First-principles data

crystal, symmetry, system, functional, result, experiment
BeTiSi, "P6₃/mmc, No. 194", -, PET-OMAD-S (machine-learned potential), volume per atom 12.3 Å3/atom, -
C15 ZrZn₂, -, -, DFT (PBE), ΔH_f -0.38 eV/atom, formation enthalpy -148 kJ/mol (298 K)
β-Sn, "I4₁/amd, No. 141", (001)-plane biaxial strain: +2.4%, PBE+D3(BJ), ρλ perpendicular to the c-axis 7.693 10⁻¹⁶ Ω m²; ρλ product along [001] 9.126 10⁻¹⁶ Ω m²; ⟨σ_∥⟩ (tension positive) 1.806 GPa, -
ScInAl₂N₄, "P4mm, No. 99", keeping the ScGaAl₂N₄ lattice, MS2, conduction-band effective mass 0.29 m₀, -
smithsonite (ZnCO₃), -, at p = 10 GPa, DFT (PBE), volume per atom 9.1 Å3/atom, ZnCO3 (R-3c) at ambient pressure: volume 9.39 Å³/atom (diffraction)
TaWSi₄, "P4/mmm, No. 123", -, DFT (PBEsol), volume per atom 13.8 Å3/atom, -
B₂NP, "P4̄m2, No. 115", uniaxially strained by +1.5% along [001], DFT (r2SCAN), volume per atom 8.8 Å3/atom, -
BeZnS₂, "P4̄m2, No. 115", -, PET-OMAD-S (machine-learned potential), ΔH_f -0.95 eV/atom, -
ordered In₀.₅Ga₀.₅N, "P4̄m2, No. 115", (110)-plane biaxial strain: -2%, PBEsol on HSE06 bands+SOC, "mean mobility of electrons over crystal directions at room temperature 2602 cm²/Vs; average in-plane electron mobility at room temperature (strain plane) 2603 cm²/Vs; 300 K electron mobility, perpendicular to the plane of strain 2601 cm²/Vs; μ_h (300 K, directional average) 219.8 cm²/Vs; average hole drift mobility in the plane of strain at room temperature 270.0 cm²/Vs; p-type carrier mobility at room temperature, perpendicular to the plane of applied strain 119.5 cm²/Vs", -
rhombohedral LaAlO₃, "R3̄c, No. 167", -, PBE+D3(BJ), calculated energy gap 3.90 eV, band gap 5.6 eV (perovskite)
half-Heusler TiNiGe, F-43m, -, DFT (PBEsol), conduction-band effective mass 0.88 m₀, -
MoP, "I4₁md, No. 109", -, DFT (PBEsol), volume per atom 14.2 Å3/atom, MoP (P-6m2): volume 14.35 Å³/atom (diffraction)